zinc-blende gallium phosphide (No. 216)
functional: DFT (PBE)
B_0: 73 GPa
measured: bulk modulus 88.7 GPa

tetragonal C2 N3 Ti1 Zr4 (No. 139)
functional: SevenNet-0 (machine-learned potential)
V/N: 12 Å3/atom

In3Ga2Sb4As (Imm2)
functional: PET-OMat-S (machine-learned potential)
V/N: 32 Å3/atom

trigonal N4 Ta3 W1 (No. 164)
functional: PET-OMAD-S (machine-learned potential)
elastic constant C44: 228.3 GPa

tetragonal Hg1 Te2 Zn1 (No. 115)
functional: DFT (PBE)
formation energy: -0.4 eV atom⁻¹

tetragonal Cd1 O2 Sn1 (No. 99), in the SnZnO2 lattice
functional: optB88-vdW
remark: doubtful
direction-averaged hole mass m_h (harmonic mean): 0.876 m0

CsCl-type cesium hydride, [110]–[001] shear strain: +0.75%
functional: revPBE
direction-averaged hole mass m_h (harmonic mean): 0.539 m0

PtZnGe2 (P-3m1)
functional: DFT (PBE)
formation energy: -0.2 eV atom⁻¹

wurtzite AlAs (P63mc)
functional: DFT (PBE)
B_0: 67 GPa
measured: AlAs (zincblende, F-43m): bulk modulus 74 GPa

monoclinic Al4 Ir2 Ni1 Pt1 (No. 6)
functional: SevenNet-0 (machine-learned potential)
remark: without LO-TO splitting
highest optical phonon frequency at Γ: 333 1/cm

Ba2SnPbO6 (P4/mmm), at 10 GPa
functional: MACE-MPA-0 (machine-learned potential)
V/N: 15 Å3/atom

rock-salt magnesium selenide (No. 225)
functional: DFT (PBEsol)
B_0: 65 GPa
measured: bulk modulus 62.8 GPa (powder, energy-dispersive X-ray diffraction under pressure)

tetragonal Cs2 Nb1 O6 Ta1 (No. 123)
functional: DFT-LDA
V/N: 13 Å3/atom

Cs2TlMnF6 (Fm-3m)
functional: DFT (PBEsol)
cell length a: 9.122 Å
mass density: 5.592 g/cm3
average nearest-neighbor distance: 2.276 Å

tetragonal Ba1 Ca1 Hf2 O6 (No. 123)
functional: BLYP
calculated direct gap E_g,dir: 3.893 eV

tetragonal Cu3 Ni2 (No. 139), +3% strain applied along the [110] axis
functional: MEAM (force field)
total energy per atom referenced to zero strain: 3.310 meV atom⁻¹
σ_uniaxial (tensile > 0): 3.192 GPa